DFT results

Formula  Symmetry  System  measured  Theory  Remark  Result
HeLa8N8  F-43m  -  -  r²SCAN  -  total magnetic moment per atom 0.00 μ_B/atom
Pt<sub>3</sub>Ge(0001) surface  R-3  slab: large  -  learned potential, on a structure that it relaxed and DFT didn't  -  O adsorption energy from a machine-learned potential (geometry optimized with that potential, not DFT) 1.53 eV; adsorption energy of OH predicted by a machine-learned interatomic potential on its own optimized structure, with no DFT optimization -0.01 eV; O adsorption energy minus OH adsorption energy from a machine-learned potential (geometry optimised with that potential, not DFT) 1.54 eV
Ba<sub>4</sub>O(O<sub>2</sub>)<sub>3</sub>(100) surface  P4mm  -  -  r²SCAN  -  γ<sub>surf</sub> 0.47 J/m²
Hg3Sb4Te4F28  P-1  -  -  r2SCAN+rVV10  -  total magnetic moment per atom 0.00 μ_B/atom
K2CuV2O6(O2)  Pc  -  -  r2SCAN+U  -  calculated E<sub>g</sub> (direct) 1.54 eV
Ti<sub>3</sub>TaC<sub>3</sub>Sb<sub>2</sub>  P2<sub>1</sub>/m  -  -  r²SCAN  -  total magnetic moment per atom 0.00 μ_B/atom
MgSb2O6  P42/mnm  -  optical gap 4.3 eV (powder, optical)  HSE06  -  calculated electronic band gap 3.27 eV
CdSnF6  R-3  -  -  r2SCAN+rVV10  -  crystallographic density D<sub>x</sub> 5.06 g/cm3; E<sub>compound</sub> − E<sub>competing</sub> phases -58 meV per atom; cohesive energy (E<sub>coh</sub>) 3.94 eV/atom
hexagonal Ni<sub>3</sub>Sn  -  -  volume 12.89 Å³/atom (diffraction)  r²SCAN  -  volume 12.5 Å^3/atom
LuCu4Ag  F-43m  -  -  LDA  -  crystallographic density D<sub>x</sub> 10.95 g/cm3; DOS at E<sub>F</sub> 0.53 per eV per atom
RuHfGa14Bi8O36  P2  -  -  r2SCANh  -  crystallographic density D<sub>x</sub> 7.34 g/cm3
Co<sub>5</sub>Pt<sub>4</sub>Ge  P4/m  -  -  r²SCAN  -  calculated electronic band gap 0.00 eV
ThAg<sub>2</sub>In  Fm-3m  -  -  r²SCAN  -  modulus of rigidity 24 GPa; E 67 GPa
KPb4(AsO4)3  P63  -  -  G0W0@r2SCAN (with r2SCAN's spin-orbit coupling added)  -  calculated smallest direct gap from G0W0 with spin-orbit coupling 5.36 eV; calculated offset of the smallest direct gap above the band gap in G0W0 with SOC 0.14 eV
C15 TiFe2  Fd-3m  -  -  r²SCAN  -  calculated electronic band gap 0.00 eV
YNi<sub>5</sub>Si<sub>2</sub>  Immm  -  -  r²SCAN  -  total magnetic moment per atom 0.00 μ_B/atom
Lu<sub>2</sub>ReSi<sub>3</sub>(21-30) surface  P6<sub>3</sub>/mmc  -  -  r²SCAN  -  work function Φ 3.52 eV
LaZn<sub>3</sub>N<sub>3</sub>  P6<sub>3</sub>/mmc  -  -  r²SCAN  -  modulus of rigidity 73 GPa; E 187 GPa
Gd<sub>12</sub>Mg<sub>3</sub>Al<sub>10</sub>Si<sub>6</sub>O<sub>48</sub>  R-3  -  -  r²SCAN  -  modulus of rigidity 94 GPa; E 237 GPa
Pd5Hg2Sn  P4/mmm  (112) surface, slab: large  -  r²SCAN  -  H adsorption energy (r2SCAN) -0.59 eV; S adsorption energy (r2SCAN) -0.99 eV; r2SCAN adsorption energy of H relative to that of S 0.40 eV
BSCl(110) surface  Pnma  -  -  r2SCAN+rVV10  -  γ<sub>surf</sub> 0.20 J/m²
Hf<sub>2</sub>ZrTa<sub>2</sub>Fe<sub>2</sub>Os<sub>5</sub>Ir<sub>3</sub>Al<sub>5</sub>(21-1) surface  C2  NM calculation  -  r²SCAN  may be polar  γ<sub>surf</sub> 3.01 J/m²
MgSnF<sub>6</sub>(10-10) surface  P-31c  against: Si  -  r2SCAN+rVV10  about 1.3 eV more on a face of like energy  ionization potential (semilocal DFT) 10.47 eV; E<sub>vac</sub> − E<sub>CBM</sub> (semilocal DFT) 4.28 eV
Ti<sub>3</sub>Hg<sub>2</sub>B<sub>4</sub>  P-3m1  -  -  r2SCAN+rVV10  -  area-averaged γ of the equilibrium crystal shape (ECS) 1.91 J/m²; percentage area of the main crystallographic form in the equilibrium habit 41 %; flatness of the equilibrium crystal habit 1.87; elongation of the Wulff polyhedron 1; sphericity (Wulff construction) 0.87; formation energy ΔE<sub>f</sub> for a 5 nm crystallite -0.579 eV/atom
Hg3Cd5P16  P1  -  -  the study of doping limits (r2SCAN+rVV10, against HSE06's band edges)  -  p-type Fermi-level pinning energy above the valence-band maximum -1.11 eV; n-type doping limit below the CBM 0.21 eV
CaNdNiTaO<sub>6</sub>  Pc  -  -  PBE0  -  volume 12.1 Å^3/atom
Sc2Co3Ga  P63/mmc  (11-22) surface  -  r²SCAN  -  work function Φ 3.86 eV
AcSn<sub>3</sub>(10-14) surface  R-3m  -  -  r²SCAN  -  γ<sub>surf</sub> 0.53 J/m²
Ni3Sn2  Pnma  -  -  r²SCAN  -  modulus of rigidity 68 GPa; E 177 GPa
Sc<sub>2</sub>Zr<sub>2</sub>GeS<sub>8</sub>  C2/m  -  -  r²SCAN  -  modulus of rigidity 32 GPa; E 76 GPa
Na<sub>3</sub>(OH)Te(01-12) surface  R3m  -  -  r2SCAN+rVV10  -  γ<sub>surf</sub> 0.46 J/m²
CuMg2AlSe4  Pmn21  -  -  HSE06  -  calculated E<sub>g</sub> (direct) 2.83 eV; calculated E<sub>g</sub> (with SOC) 2.77 eV